DFT results

[r²SCAN] Cu2Pu3Si3 (Cmcm, #63): shear modulus = 53.7 GPa, Young's modulus = 134 GPa
[r2SCAN+rVV10] AlScTe3 (Cmc21, #36): bulk modulus = 28 GPa
[PBEsol+DMFT at 600 K with a fixed double counting] GaMn7N2 (P4/mmm, #123): magnetic ions' share of the states at the poorer edge of the gap by DMFT, taken as 0 if there is no gap or a wide band sets it = 0.00 %, mean lasting moment of the Mn atoms by DMFT = 3.09 μB
[r2SCAN+DMFT at 600 K with a fixed double counting] L12 PtFe3, double counting: fixed, bands: r2scan, kelvin: 600: magnetic ions' share of the states at the poorer edge of the gap by DMFT, taken as 0 if there is no gap or a wide band sets it = 0.00 %
[r2SCAN+rVV10] germanium(II) sulfide (GeS) (Cmcm, #63): net moment = 0.00 μB per atom
[r2SCAN+rVV10] Na2ZrBr6 (R-3): shear modulus = 8 GPa, Young's modulus = 21 GPa
[r²SCAN] BaAg2In5 (Immm), (100) surface: work function = 3.85 eV
[HSE] sodium hexathiohypodiphosphate (Na4P2S6) (C2/m, #12): calculated band gap = 3.85 eV
[r2SCAN+U] FeZrTaO6 (P42nm): volume = 11.7 Å³ per atom
[r²SCAN] MoBiO4 (P-1, #2): net moment = 0.00 μB per atom
[r²SCAN] InTi4N3 (P63/mmc), (0001) surface: work function = 4.48 eV
[r2SCAN+rVV10] SiI2Br (Pnma, #62): density = 3.85 g/cm³, energy above competing phases = 7 meV/atom, cohesive energy = 2.82 eV/atom
[r²SCAN] (10-1) Sc4CaO6 surface (C2/m, #12): work function = 2.24 eV
[the RPA on formation and cohesion (on r2SCAN's orbitals)] CuSbS (Pnma, #62): cohesive energy by the RPA = 3.12 eV per atom, formation energy by the RPA = -0.207 eV per atom
[r²SCAN] (0001) Ag6SbF12 surface (R-3, #148): surface energy = 0.18 J/m²
[r2SCAN, Reuss's bound at 300 K] MoRhP (Pnma): Reuss bulk modulus at 300 K by r2SCAN = 242.9 GPa
[r²SCAN] barium plumbate (BaPbO3) (Imma, #74): volume = 15.8 Å³ per atom [lab value: volume 15.44 Å³/atom (diffraction)]
[r²SCAN] Ca2Mg5Si8O22F2 (C2/m), (100) surface: surface energy = 1.09 J/m²
[r²SCAN] Be3ZnSe4 (P-43m, #215): calculated band gap = 3.17 eV
[r²SCAN] (102) Mg2GeSiN4 surface (I-42m, #121): ionization potential = 5.11 eV
[r²SCAN] CoMoP (Pnma, #62): energy given off on taking up solid S = 1.19 eV per S atom, mass that the first step takes up as S = 17.2 %
[HSE] Ba2Sr2Bi2O (I4/mmm): calculated band gap = 0.97 eV
[r2SCAN's harmonic phonons] cubic BAs (F-43m): zero-point shift of the gap at a fixed lattice, with r2SCAN's phonons = -98 meV, shift of the gap at 300 K at a fixed lattice, with r2SCAN's phonons = -124 meV
[HSE] sodium orthotellurate (Na6TeO6) (P21/c, #14): calculated least direct gap = 4.19 eV
[HSE] Cd2BaCl6 (P-31m, #162): calculated band gap = 5.41 eV
[HSE] ZnMgGe2As4 (I-4, #82): net moment = 0.00 μB per atom
[GGA-PBEsol] Fe2V4Zr3 (P-1, #2): shear modulus = 50 GPa, Young's modulus = 138 GPa
[GW (G₀W₀@HSE06)] Al2CS (R-3m, #166): calculated band gap = 4.12 eV
[the RPA on formation and cohesion (on r2SCAN's orbitals)] osbornite (titanium mononitride) (remark: from hcp Ti): formation energy by the RPA = -1.765 eV per atom [lab value: formation enthalpy -338 kJ/mol (fcc)]
[r²SCAN] YMoB4 (Pbam): bulk modulus = 221 GPa
[r2SCAN+rVV10] NbAgF6 (R-3, #148): energy of formation = -2.86 eV per atom
[r2SCAN+rVV10] ZnMg2S3 (Cc, #9): density = 2.71 g/cm³, energy above competing phases = 50 meV/atom, cohesive energy = 3.83 eV/atom